DFT results

At the PBE level, YP in F-43m shows a bulk modulus K of 56 GPa.

At the PBE level, a 2D sheet of GaTe (ε<sub>biax</sub> = -0.75% in plane) shows a lowest zone-centre optic mode frequency (negative when imaginary) of 43.36 cm⁻¹.

At the PBE+D3(BJ) level, ordered Hf<sub>0.5</sub>Zr<sub>0.5</sub>GeO<sub>4</sub> in Pmm2 shows a m<sub>e</sub>* of 0.27 m₀.

According to PBE+U, GdWC4 in Pbam has a cell volume per atom of 11.0 A^3/atom.

At the PBE level, ordered Mn<sub>2</sub>Ga<sub>0.5</sub>Al<sub>0.5</sub>B<sub>2</sub> in C2/m shows a formation energy of -0.40 eV atom⁻¹.

At the PBE level, ordered Ga<sub>0.75</sub>Al<sub>0.25</sub>As<sub>0.5</sub>Sb<sub>0.5</sub> in P3m1 shows a cell volume per atom of 26.8 A^3/atom.

At the PBEsol level, NbAs in I4<sub>1</sub>md (lattice fixed to that of NbP) shows a bulk modulus K of 267 GPa. Experimentally, NbAs (tetragonal, I41md) has a bulk modulus of 180 GPa (high-pressure XRD).

At the RPBE level, Cs2HfVBr6 in P-3m1 (remark: doubtful; without LO-TO splitting) shows an ω<sub>max</sub>(Γ) of 177 cm⁻¹.

At the HSE06@PBE level, Al<sub>3</sub>PAs<sub>2</sub> in Imm2 shows a theoretical band-gap energy of 2.10 eV.

According to HSE06@PBE, K<sub>3</sub>MoBr<sub>6</sub> in Fm-3m has a theoretical band-gap energy of 3.18 eV.

At the PBE level, ZnSe (ε<sub>biax</sub> = +1% in the (111) plane) shows an a-axis lattice constant of 5.764 Å, a density of 5.009 g/cm³, a mean nearest-neighbour distance of 2.486 Å, a minimum distance from Zn to its nearest neighbors of 2.486 Å, a longest Zn–X distance (X = first-shell neighbor) of 2.499 Å and an ε<sub>⊥</sub> (normal to the (111) plane) of -0.603 %. When unstrained ZnSe (F-43m) is measured, the density is 5.27 g/cm³ (Irtran 4). When unstrained ZnSe (zincblende, F-43m) is measured, a = 5.67 Å (300 K).

At the SevenNet-l3i5 (machine-learned potential) level, Ag2NiSn in Pmm2 (+4.5% biaxial strain in the (001) plane) shows a cell volume per atom of 17.7 A^3/atom.

At the GFN1-xTB (tight binding) level, NbMoSSe<sub>3</sub> in P3m1 (remark: doubtful: it relaxed to a cell whose proportions differ from the given one's by over 8%) shows a density of electronic states g(E) within roughly 0.2 eV on either side of the Fermi level of 0.778 states/eV per atom.

According to PBE, La<sub>2</sub>AuZn in P4/mmm (ε<sub>biax</sub> = +2.4% in the (001) plane) has an a-axis lattice constant of 3.885 Å, a cell parameter along the c axis of 7.265 Å, a density of 8.178 g/cm³, a mean nearest-neighbour distance of 3.292 Å, a minimum distance from Zn to its nearest neighbors of 3.290 Å and a longest Zn–X distance (X = first-shell neighbor) of 3.290 Å.

According to r2SCAN, Sc<sub>5</sub>In<sub>2</sub>N<sub>7</sub> in I4/mmm (ε<sub>biax</sub> = -2% in the (110) plane) has a m<sub>e</sub>* of 0.29 m₀.

At the RPBE level, MoZrN<sub>2</sub> in P4/mmm shows a density of electronic states g(E) within roughly 0.2 eV on either side of the Fermi level of 0.661 states/eV per atom and a Fermi-surface average of v<sub>F</sub> of 4.700 10⁵ m/s.

According to PET-OMAD-S (machine-learned potential), AlSn in P-6m2 (ε_[0001] = -4.5%, uniaxial) has a lowest zone-centre optic mode frequency (negative when imaginary) of 99.52 cm⁻¹.

According to PET-OMat-S+D3(BJ) (machine-learned potential), Sn<sub>3</sub>S<sub>5</sub>Se in Cm (remark: without LO-TO splitting) has an ω<sub>max</sub>(Γ) of 327 cm⁻¹.

According to MACE-MPA-0 (machine-learned potential), PbHg<sub>2</sub>ZnTe<sub>4</sub> in P1 has a cell volume per atom of 35.0 A^3/atom.

According to LDA, GaAl<sub>2</sub>AsSb<sub>2</sub> in Cm has a formation energy of -0.25 eV atom⁻¹.

According to PBE, zinc-blende GeC (+3.6% [111] uniaxial strain, lateral dimensions fixed) (remark: without LO-TO splitting) has an ω<sub>max</sub>(Γ) of 635 cm⁻¹.

According to LDA, Ta4SnSe10 in R3m (-1.2% biaxial strain in the (0001) plane) (remark: doubtful) has a density of electronic states g(E) within roughly 0.4 eV on either side of the Fermi level of 0.646 states/eV per atom.

According to HSE03, Mo4S3Se4Te in P3m1 has a theoretical band-gap energy of 0.62 eV.

At the optB88-vdW level, Mn<sub>3</sub>SnC in P-4m2 shows a cell volume per atom of 12.4 A^3/atom.

According to MS2, NaIn in R-3m has a theoretical band-gap energy of 0.00 eV.

According to LDA, MnSe in I-4m2 has a largest on-site spin moment of 3.718 μB.

According to PBEsol, α-quartz GeO<sub>2</sub> has a m<sub>e</sub>* of 0.40 m₀.

According to PET-OMat-S (machine-learned potential), In<sub>3</sub>NP<sub>2</sub> in Pm (ε<sub>biax</sub> = -1.6% in the (001) plane) has a strain energy E<sub>s</sub> of 5.504 meV atom⁻¹ and a mean in-plane stress σ<sub>∥</sub> (positive = tensile) of -2.468 GPa.

At the GFN1-xTB (tight binding) level, ZrSe3 in P21/m (-0.75% uniaxial strain along [100]) shows a density of electronic states g(E) within roughly 0.2 eV on either side of the Fermi level of 0.197 states/eV per atom, a strain energy E<sub>s</sub> of 1.302 meV atom⁻¹ and a stress along the uniaxial loading direction (positive for tension) of -0.948 GPa.

At the PBEsol level, HfSiO<sub>4</sub> in I4<sub>1</sub>/amd shows a lowest zone-centre optic mode frequency (negative when imaginary) of 135.6 cm⁻¹, an average high-frequency dielectric constant of 3.969, a zero-frequency electronic refractive index (directional average) of 1.992 and a n<sub>e</sub> − n<sub>o</sub> of 0.058. In experiments on HfSiO4 (phase not stated), the electronic permittivity is 3.8.

At the MACE-MPA-0 (machine-learned potential) level, HfNbTi<sub>2</sub>O<sub>8</sub> in Pmmm (at 16 gigapascals) shows a cell volume per atom of 10.9 A^3/atom.

At the LDA level, CaZnO2 in C2/m (remark: doubtful) shows a direction-averaged hole mass m<sub>h</sub> (harmonic mean) of 1.080 m₀.